## YTlPbI6 (P312)
PBE0 results
calculated VBM–CBM gap: 4.5 eV

## BaCuAlSi2 (I-4m2), -0.8% uniaxial strain along [001]
DFT (LDA) results
remark: without LO-TO splitting
top zone-centre optical mode: 378 cm⁻¹

## RuPtRhAl3 (Amm2)
r²SCAN+SOC results
mean atomic volume: 14 Å³/atom

## MnPtNi2 (C2/m)
HSE03 results
density of states within about 0.4 eV of the Fermi energy: 0.380 states/eV per atom
electron spin polarization in an energy window around EF: -36.10 %
maximum atom-resolved spin moment: 4.214 μB

## CoSi (Pnma), -2.4% biaxial strain in the (001) plane
MACE-MPA-0 (machine-learned potential) results
remark: without LO-TO splitting
top zone-centre optical mode: 410 cm⁻¹
experiment: unstrained CoSi (B20 cubic, P213): highest zone-centre phonon 423.4 cm⁻¹ (single crystal, 40 K, inelastic neutron scattering)

## MgBeZn2Te4 (R3m)
HISS results
mean atomic volume: 28 Å³/atom

## Mg3CuNi2In3 (P-62m)
DFT (PBEsol) results
remark: without LO-TO splitting
top zone-centre optical mode: 286 cm⁻¹

## α-SnS (Pnma), -2% biaxial strain in the (100) plane
hybrid DFT (HSE06) results
calculated Eg (direct): 1.627 eV
experiment: unstrained SnS (orthorhombic, Pnma): smallest direct gap 1.3 eV